Computed values

DFT (r2SCAN) predicts that MnGaGe in Fmmm has a lattice constant a of 5.667 Å, a lattice constant b of 5.670 Å, a lattice constant c of 11.76 Å, a density of 6.935 g/cm³, a mean distance to the nearest neighbour of 2.528 Å and a mean distance from Ga to its 9 nearest neighbours of 2.710 Å.

HSE06+D3 gives O1-NiO2 in P-3m1 a lattice constant a of 2.761 Å, a density of 4.977 g/cm³, a mean distance to the nearest neighbour of 1.846 Å, a shortest distance from O to its first shell of neighbours of 1.846 Å and a longest distance from O to its first shell of neighbours of 1.846 Å.

DFT-PBEsol gives O3-type sodium cobalt oxide (under biaxial strain of -2% in the (0001) plane) a lattice constant a of 2.833 Å, a lattice constant c of 15.67 Å, a density of 5.212 g/cm³, a mean distance to the nearest neighbour of 2.009 Å, a shortest distance from O to its first shell of neighbours of 1.909 Å and a longest distance from O to its first shell of neighbours of 1.909 Å. Experimentally, unstrained NaCoO2 (O3-type layered, R-3m) has a = 2.886, c = 15.587 Å (300 K, hexagonal setting, synchrotron powder XRD).

DFT (r2SCAN) gives ordered Sn0.5Ge0.5 in P63mc a lattice constant a of 4.317 Å, a lattice constant c of 7.118 Å, a density of 5.530 g/cm³, a mean distance to the nearest neighbour of 2.649 Å, a shortest distance from Ge to its first shell of neighbours of 2.649 Å and a longest distance from Ge to its first shell of neighbours of 2.663 Å.